Computed values

AgAlSeS (I212121), (101) surface, ending in Ag over S, from the bulk band edges by r²SCAN => electron affinity (EA) 3.87 eV
Ba2BiTaO6 (C2/m), (001) surface, ending in half a plane of Bi over O, from the bulk band edges by r²SCAN => electron affinity (EA) 0.47 eV
AgCuS (Pnma), (110) surface, ending in Ag over Cu2S2, from the bulk band edges by r²SCAN => electron affinity (EA) 4.37 eV
rock-salt NaBr (Fm-3m), (110) surface, ending in NaBr over NaBr, from the bulk band edges by HSE => electron affinity (EA) 1.60 eV [experimental value: NaBr (Fm-3m): electron affinity = 0.4 eV (experimental parameter quoted from the review by Poole et al.)]
(20-1) CuC4N2H4Cl2 surface (C2/m), outermost layer 2 H, subsurface 2 C, from the bulk band edges by HSE => electron affinity (EA) 3.85 eV
(011) BaMg2Se3 surface (Immm), outermost layer a half layer of Ba, subsurface Se, from the bulk band edges by r2SCAN+rVV10 => electron affinity (EA) 2.12 eV
(110) La3Au3Bi4 surface (I-43d), outermost layer 2 Bi, subsurface LaAu, from the bulk band edges by HSE => electron affinity (EA) 4.08 eV
Sr2P4O12·6H2O (P-1), (100) surface, ending in OH2 (out of PO3H2) over Sr, O, 2 O, PO2 (out of PO3H2) and H, from the bulk band edges by r²SCAN => electron affinity (EA) 1.06 eV
LiRuF6 (R-3), (10-14) surface, ending in F over F, from the bulk band edges by HSE => electron affinity (EA) 6.96 eV
C12H8N4S4Zn (C2/c), (010) surface, ending in 2 S (out of C2H2S2) over 2 C (out of C2H2), 2 N (out of ZnN2), 2 S, Zn (out of ZnN2), 2 H, 2 H (out of C2H2), 2 C, 2 C, 2 N, 2 C, C2H2 (out of C2H2S2) and 2 H, from the bulk band edges by HSE => electron affinity (EA) 3.79 eV
AgGaSeS (Cc), (11-1) surface, ending in Ag over S, from the bulk band edges by HSE => electron affinity (EA) 4.09 eV
(001) CaY2S4 surface (Pnma), outermost layer S, subsurface Y, from the bulk band edges by HSE => electron affinity (EA) 3.85 eV
(101) BaLaCuS3 surface (Pnma), outermost layer Cu, subsurface S and S, from the bulk band edges by HSE => electron affinity (EA) 3.12 eV
(01-12) Ba3CaRuO6 surface (R-3c), outermost layer O, subsurface Ba, from the bulk band edges by r²SCAN => electron affinity (EA) 2.88 eV
(101) ordered MgSn0.5Si0.5P2 surface (I-4), outermost layer a half layer of P, subsurface Mg, from the bulk band edges by HSE => electron affinity (EA) 3.24 eV
(20-1) ordered Sr0.5Ca0.5O2 surface (C2/m), outermost layer O, subsurface Ca, from the bulk band edges by HSE => electron affinity (EA) 1.06 eV